DFT results

ordered Ta0.5Nb0.5Co3 in Pmm2, No. 25 by PBEsol → formation energy from the elements -0.2 eV per atom
HgNbI4 in C2/m, No. 12 by r2SCAN+D3(BJ) → mean distance between the mercury site and the 6 closest atoms 3.473 Å
In4Pd3 in R-3m, No. 166 by PBEsol → cell volume per atom 21 Å³ per atom
Lu2S2Te in Immm, No. 71 by PET-OMat-S (machine-learned potential) → bulk elastic modulus 49 GPa
La3YO6 in R-3, No. 148 by vdW-DF (remark: doubtful: it includes the strain energy of another functional's geometry) → formation energy from the elements -3.6 eV per atom
Bi3Ba4LiO12 in Im-3m, No. 229 by evGW@r2SCAN → calculated direct band gap 2.505 eV, median of the optical transition energies 9.200 eV
AlB2P2Sb in P3m1, No. 156 by MS2 → electron effective mass m* 0.36 mₑ
MgCd2HgTe4 in P3m1, P3m1 order with 10% unlike pairs by AM05 (remark: doubtful: it includes the strain energy of another functional's geometry) → formation energy from the elements -0.4 eV per atom
Pt2VS4Te2 in C2/m, No. 12 by r2SCAN+D3(BJ) → lattice constant a 18.80 Å, b-axis lattice constant 3.551 Å, cell parameter along the c axis 5.822 Å, mass per unit volume 7.074 g/cm³, average nearest-neighbor distance ⟨d_NN⟩ 2.453 Å, lattice parameter β (conventional cell) 95.21 deg
CTl4Cl6O in R3m, No. 160 by LDA (remark: doubtful) → electron effective mass m* 0.88 mₑ
OsRbF6 in R-3m, No. 166 by PET-OMat-S (machine-learned potential) → cell volume per atom 18 Å³ per atom
CdAgNaSeS in P3m1, No. 156, [1-100] axis strained by +3%, remaining dimensions unchanged by vdW-DF2 → elastic strain energy 1.608 meV/atom, uniaxial stress (tension positive) 1.443 GPa
Fe2S3 (diiron trisulfide) in P2_1/m, No. 11 by HSE06 (remark: doubtful: it relaxed to a cell whose proportions differ from the given one's by over 8%) → cell volume per atom 16 Å³ per atom
CoPd4Ni2Cu in P4mm by MGGAC → near-Fermi-level density of states (DOS, window half-width ≈ 0.2 eV) 0.808 states/eV per atom, spin polarization near the Fermi level -62.69 %, maximum local spin moment 2.177 μ_B
MoW3Ge2Si6 in Pm, No. 6 by r²SCAN → shortest Mo–neighbor distance in the first coordination shell 2.598 Å, first-shell Mo bond distance (max.) 2.678 Å
CoTa5Si2 in P-4m2, No. 115 by MS0 → near-Fermi-level density of states (DOS, window half-width ≈ 0.2 eV) 0.600 states/eV per atom
CdLiCsSe2 in P2/c, No. 13 by LDA (remark: doubtful: it includes the strain energy of another functional's geometry) → ΔE relative to the I-4m2 configuration 12.16 meV/atom
C2F6Hg2O6Se2 in P-1, No. 2, under 1.5 GPa by rVV10 (remark: doubtful) → orientationally averaged effective hole mass (harmonic average) 4.014 mₑ
Cs2Hg2Br2I3Cl in Pm, -0.8% uniaxial strain along [001] by RS-DDH → calculated direct band gap 4.056 eV
Mg4Te2I3Br in Cm by PBEsol+D3 → formation energy from the elements -1.4 eV per atom
ZnCoTaSc in P4mm, No. 99 by r²SCAN (remark: doubtful: the cells may be in different spin or electronic states, so their differences needn't come from the stated change) → cell volume per atom 16 Å³ per atom
HgZn3Mg6S2Te8 in Cm, No. 8, +1% biaxial strain parallel to (100) by HSE06 → first-shell Mg bond distance (max.) 2.790 Å, out-of-plane strain ε_⊥ for the (100) orientation -0.690 %
C4H6N4O4 in R-3, No. 148 by r2SCAN+D3(BJ) → lattice constant a 23.03 Å, mass per unit volume 1.794 g/cm³, average nearest-neighbor distance ⟨d_NN⟩ 1.122 Å, shortest O–neighbor distance in the first coordination shell 1.026 Å, first-shell O bond distance (max.) 1.259 Å; vs lab value: a = 23.093, c = 6.603 Å (293 K, diffraction)
ZnAg4La5 in P4/mmm, No. 123 by AM05 → calculated E_g 0.0 eV